First-principles data

According to rVV10, B2 Ga1 P1 Sb2 in Amm2 has a density of states within about 0.4 eV of the Fermi level of 0.298 states/eV per atom.
According to DFT (PBEsol), CuGaO2 in R-3m (on the lattice of CuInO2) has a density of states within about 0.2 eV of the Fermi level of 0.276 states/eV per atom, a mean Fermi velocity of 1.200 10⁵ m/s, an elastic constant C11 of 50.00 GPa, an elastic constant C12 of 41.72 GPa, an elastic constant C13 of 26.53 GPa and an elastic constant C33 of 250.1 GPa.
According to GFN1-xTB (tight binding), C8 Si7 Ti1 in P3m1 has a volume of 11.3 Å³/atom.
According to DFT (PBEsol), TaNbAl6 in C2/m (+1.2% biaxial strain in the (001) plane) has a density of states within about 0.4 eV of the Fermi level of 0.175 states/eV per atom, an energy relative to the unstrained cell of 3.820 meV/atom and a mean in-plane stress, positive in tension of 3.315 GPa.
According to HSEsol, O4 Ta1 Y1 in Cmmm has a computed smallest direct gap of 4.191 eV. When O4 Ta1 Y1 (C2/c) is measured, the optical gap is 5.0 eV (single crystal, absorption edge from Tauc plots of polarized transmittance).
According to GFN1-xTB (tight binding), WMo2S4Se2 in P3m1 (+1.5% uniaxial strain along [1-100]) (remark: doubtful: it relaxed to a cell whose proportions differ from the given one's by over 8%) has a volume of 18.1 Å³/atom.
At the DFT-LDA level, Ti2Ru4PtAl3 in R3m (+3% uniaxial strain along [0001]) shows a volume of 13.6 Å³/atom.
At the GFN1-xTB (tight binding) level, Ge4Si5C5 in Cm (-3.6% uniaxial strain along [100], other dimensions held) shows a density of states within about 0.4 eV of the Fermi level of 0.114 states/eV per atom, an energy relative to the unstrained cell of 14.08 meV/atom and a uniaxial stress, positive in tension of -5.884 GPa.
At the DFT-LDA level, Ti6GaAs in P-6m2 (-2% biaxial strain in the (0001) plane) shows a density of states within about 0.2 eV of the Fermi level of 0.916 states/eV per atom.
According to DFT (PBEsol), Ag1 In1 Ni1 in P6_3/mmc has a density of states within about 0.2 eV of the Fermi level of 0.537 states/eV per atom.
At the DFT (PBE) level, MgGeN2 in R3m shows a bulk modulus of 129 GPa.
At the DFT (PBEsol) level, Ag2 Cu1 Sn1 in Pmm2 (ε_biax = -1.6% in the (001) plane) (remark: doubtful) shows an energy relative to the unstrained cell of 3.013 meV/atom.
According to r2SCAN+D3(BJ), Se4 Ti1 Zr1 in P2/m (ε_biax = +2.4% in the (100) plane) has a volume of 24.5 Å³/atom. When unstrained Se4 Ti1 Zr1 (P2/m) is measured, the volume is 23.13 Å³/atom (diffraction).
At the PET-OMat-S (machine-learned potential) level, Al1 C4 Si1 W6 in P-6m2 shows a lowest optical phonon at the zone centre (negative if imaginary) of 46.43 cm⁻¹.
According to DFT (PBE), I2 N2 Pd3 Y1 in Cc has a formation energy of -0.18 eV/atom.
At the DFT (PBE) level, Fe1 Ni2 Pt1 in P2/m shows a density of 12.16 g/cm³, a mean distance to the nearest neighbour of 2.591 Å, a lattice constant a of 4.456 Å, a lattice constant b of 2.658 Å, a lattice constant c of 4.496 Å and a β of the conventional cell of 109.3 °.